DFT results

When a neutral N vacancy defect in Li2TiN2 (P-3m1) is calculated with DFT-r2SCAN, the change of the net moment by a vacancy is 0.00 μB.
When a H interstitial in Rh2Ge3Te3 (R-3) is calculated with the study of a defect (r²SCAN, against HSE06's band edges), the defect's formation energy in mid-gap, under the growth that favours it is 1.13 eV.
We ran r²SCAN+rVV10 on the (01-12) surface of KAuIn2SeS3 (P3m1) and found that its surface energy is 0.39 J/m2.
We ran r²SCAN+rVV10 on ordered Hg0.25Zn0.75Se (P-43m) and found that its net magnetic moment is 0.00 μB/atom.
We ran r²SCAN+rVV10 on BaTaO2N (Cmc21) and found that its density is 8.43 g/cm³ and its cohesive energy is 6.87 eV/atom.
We ran DFT-r2SCAN on alpha-terbium metaborate (remark: 4f moments left out) and found that its net magnetic moment is 0.00 μB/atom.
We ran optB86b-vdW on ZrSe2 (P63mc) and found that its net magnetic moment is 0.00 μB/atom.
When La8O8NS2F (P2/m) is calculated with DFT-r2SCAN, the net magnetic moment is 0.00 μB/atom.
When the (121) surface of Sr2GaTaO6 (I4/m) is calculated with DFT-r2SCAN (remark: may be polar), the surface energy is 1.89 J/m2.
When the (10-11) surface of aluminum sulfide (P31c) is calculated with r²SCAN+rVV10 (remark: perhaps lowered by a distortion), the surface energy is 0.86 J/m2.
We ran DFT-r2SCAN on ZrVCu4 (F-43m) and found that its net magnetic moment is 0.73 μB/atom.
When Li16Ca6Pd7 (Fm-3m) is calculated with DFT-r2SCAN, the volume is 18.9 Å³/atom.
We ran DFT-HSE06 on BaGe3SiO9 (P3) and found that its volume is 13.0 Å³/atom.
When YNi4As2 (P42/mnm) is calculated with DFT-r2SCAN, the density is 8.10 g/cm³, the energy above competing phases is 9 meV/atom, the cohesive energy is 4.71 eV/atom and the states at Fermi level is 0.73 per eV per atom.
We ran DFT-r2SCAN on indium antimonate (I41md) and found that its density is 6.78 g/cm³, its energy above competing phases is 39 meV/atom and its cohesive energy is 4.40 eV/atom. Experimentally, InSbO4 (monoclinic) has a density of 6.89 g/cm³.
When V2B5 (C2/m) is calculated with RPA on RPBE's orbitals, for r²SCAN's lowest face, the surface energy by the RPA is 1.95 J/m².
We ran DFT-r2SCAN on TlV8Se14S2 (P2/m) and found that its volume is 25.6 Å³/atom.
We ran r²SCAN+U on Ba2CaCrO6 (Cmc21) and found that its net magnetic moment is 0.00 μB/atom.
We ran HSE06+D3 on W7S30 (P1) and found that its calculated least direct gap is 2.65 eV, its calculated band gap with spin-orbit coupling is 2.30 eV, its density is 4.71 g/cm³ and its energy above competing phases is 46 meV/atom.
When CuGa15As15At (Cm) is calculated with r²SCANh, the calculated band gap is 0.88 eV.
We ran DFT-r2SCAN on ScTeS (C2/m) and found that its density is 3.98 g/cm³, its energy above competing phases is 150 meV/atom, its cohesive energy is 4.56 eV/atom and its states at Fermi level is 0.16 per eV per atom.
When the (20-21) surface of YNi4B (P6/mmm) (spin polarization neglected) is calculated with DFT-r2SCAN, the surface energy is 2.20 J/m2.
When silver bismuth sulfide (P3m1) is calculated with DFT-r2SCAN, the volume is 24.6 Å³/atom. Experimentally, AgBiS2 (P-3m1) has a volume of 22.79 Å³/atom (diffraction).
We ran DFT-r2SCAN on the (001) surface of La2Ce4O11 (C2/m) (on: anion) and found that its adsorption energy of H on an anion is -0.51 eV.